Computed values

According to PBEsol, Ti₅Cr₂N₇ [C2/m] (C2/m-type order, 33% pairs of dissimilar atoms) has a DOS near EF (about ±0.4 eV) of 0.461 states/eV per atom, a spin polarization near EF of 2.73 %, a maximum atom-resolved spin moment of 1.999 μB and an energy measured from that of the C2/m ordering with an unlike-pair fraction of 38% of -2.012 meV atom⁻¹.
According to LDA, LaYAl₂O₆ [P4/mmm] (pressure: 20 GPa) has a calculated band gap Eg of 3.2 eV.
At the PBE level, ordered AlP₀.₅As₀.₂₅Sb₀.₂₅ [Pmm2] (pressure: 1.5 GPa) shows a volume per atom of 23 Å³/atom.
According to r2SCAN, GaBP2 [P3m1] has a volume per atom of 16 Å³/atom.
According to PBE+D3(BJ), ordered W₀.₅Mo₀.₅S₂ [Pm] (ε_biax = +2.4% in the (001) plane, all other strains zero) has a DOS near EF (about ±0.4 eV) of 0.325 states/eV per atom, a strain energy Es of 14.09 meV atom⁻¹ and an average of the two in-plane principal stresses (tension taken as positive) of 5.057 GPa.
According to HSE06@PBE, ordered CdTe₀.₅Se₀.₅ [P4̄m2] (biaxially strained by -3.6% in the (110) plane) has a calculated minimum vertical band gap of 1.088 eV.
In the lab, unstrained Al2Cu (I4/mcm) shows a volume of 14.96 Å³/atom (diffraction). According to PBE, Al₂Cu [P3̄m1] (biaxially strained by -1.2% in the (0001) plane) has a volume per atom of 14 Å³/atom.
According to MACE-MPA-0 (machine-learned potential), Ni₂InSb [P2₁] (remark: doubtful: it relaxed to a cell whose proportions differ from the given one's by over 8%) has a ΔHf of 0.0 eV atom⁻¹.
According to PBEsol, Fe₃AlH [Pm3̄m] (uniaxial strain ∥ [110]: -2.4%) has a DOS near EF (about ±0.2 eV) of 0.715 states/eV per atom, a spin polarization near EF of -82.26 %, a maximum atom-resolved spin moment of 1.866 μB, a strain energy Es of 3.844 meV atom⁻¹ and a uniaxial stress (tension positive) of -5.684 GPa.
According to GFN1-xTB (tight binding), In2PAs [P-4m2] (+1.2% shear strain between [110] and [001]) has a strain energy Es of 0.281 meV atom⁻¹ and a shearing stress of 0.284 GPa.
At the LDA level, Zr3Mo3Si2 [R32] shows a DOS near EF (about ±0.2 eV) of 1.067 states/eV per atom.
At the PBEsol level, CaCd₂P₂ [P3̄m1] (uniaxial strain ∥ [112̄0]: +1.6%) shows a lowest optical phonon frequency at Γ (imaginary shown as negative) of 74.80 cm-1.
According to GW (G₀W₀@PBEsol), CsHClF [Ima2] has a calculated band gap Eg of 8.2 eV.
According to MACE-MPA-0 (machine-learned potential), Hf₂ZrNbO₈ [P4̄m2] (uniaxial strain ∥ [110]: -0.75%) has a strain energy Es of 0.851 meV atom⁻¹ and a uniaxial stress (tension positive) of -3.212 GPa.
In experiments on NaS (R-3m) at ambient pressure, the volume is 26.23 Å³/atom (diffraction). At the PET-OMAD-S (machine-learned potential) level, alpha-NaS [P6̄2m] (pressure: 2 GPa) shows a volume per atom of 21 Å³/atom.
According to MACE-MPA-0 (machine-learned potential), KLaTiO₄ [P4/nmm] has a lowest optical phonon frequency at Γ (imaginary shown as negative) of 53.63 cm-1.
At the PBEsol level, TaTi2Si6 [C222] shows a ΔHf of -0.6 eV atom⁻¹.
At the PBEsol level, Sr₂NbSnO₆ [P4/mmm] shows a ΔHf of -2.6 eV atom⁻¹.
According to WC, a sheet of V2GeO2 has a total magnetic moment per atom of 0.4 μB per atom.
At the PBEsol level, alpha-Si₃N₄ (biaxially strained by -0.75% in the (0001) plane) shows a relative change in the (0001) interplanar spacing of 0.443 %.
Measurements on LiFePO4 (Pnma) find a = 10.316, b = 6.01, c = 4.699 Å (293 K, diffraction, on the paper's own axes) and a density of 3.6 g/cm³ (olivine, theoretical density). According to PBEsol, LiFePO4 [Pnma] (remark: not the ground state) has a lattice constant a of 10.23 angstrom, a cell length b of 5.970 angstrom, a lattice constant c of 4.684 angstrom, a theoretical density of 3.661 g/cc and a mean NN distance of 1.696 angstrom.
At the PET-OMat-S (machine-learned potential) level, TaNbC [P-3m1] shows a lowest optical phonon frequency at Γ (imaginary shown as negative) of 56.34 cm-1.
According to PET-MAD-S 1.6 (machine-learned potential), CdZn5STe5 [P3m1] has an elastic stiffness constant C44 of 18.23 GPa, a ν (Hill average) of 0.301, a polycrystalline longitudinal elastic wave velocity vl of 3.744 km s⁻¹, a transverse acoustic velocity vT in polycrystalline form of 1.996 km s⁻¹ and an elastic Debye temperature θD of 218.6 K.
At the r2SCAN level, KGeAsCl₂ [P6̄m2] (remark: doubtful: it includes the strain energy of another functional's geometry) shows a ΔHf of -0.8 eV atom⁻¹.
According to rigid-ion Morse (force field), normal spinel Mg₂TiO₄ (pressure: 2.5 GPa) has a volume per atom of 11 Å³/atom.
At the PET-OMat-S (machine-learned potential) level, TiTa2Nb2N5 [R3m] shows an elastic stiffness constant C44 of 153.6 GPa.
Experimentally, unstrained CrSi2 (P6422) has a highest zone-centre phonon of 456 cm⁻¹ (single crystal, 295 K, circularly polarised Raman). According to r2SCAN, CrSi2 [P6422] (-2.25% biaxial strain in the (0001) plane, other dimensions held) (remark: without LO-TO splitting) has a highest-frequency Γ mode without LO–TO splitting of 522 cm-1.
According to PBEsol, Ag₄TeO₅ [P1̄] (in the Na₄TeO₅ lattice) (remark: doubtful: the result may have an error that comes from the set-up or the analysis) has an Ag-site bond distance averaged over the first neighbor shell of 2.457 angstrom.
At the LDA level, Sr2TiSnO6 [P4/mmm] shows a calculated minimum vertical band gap of 2.304 eV.
According to r2SCAN+SOC, ordered W₀.₃₇₅Mo₀.₆₂₅N [Pmm2] (Pmm2-type order, 56% pairs of dissimilar atoms) (remark: doubtful: it includes the strain energy of another functional's geometry) has a ΔHf of -0.4 eV atom⁻¹.
At the PBE level, SnSiO4 [C2221] shows an elastic Debye temperature θD of 284.6 K.
At the WC level, Pb₃ZrHf₂O₉ [Pmm2] (remark: doubtful) shows a hole eff. mass (directional harmonic avg.) of 0.544 m_e.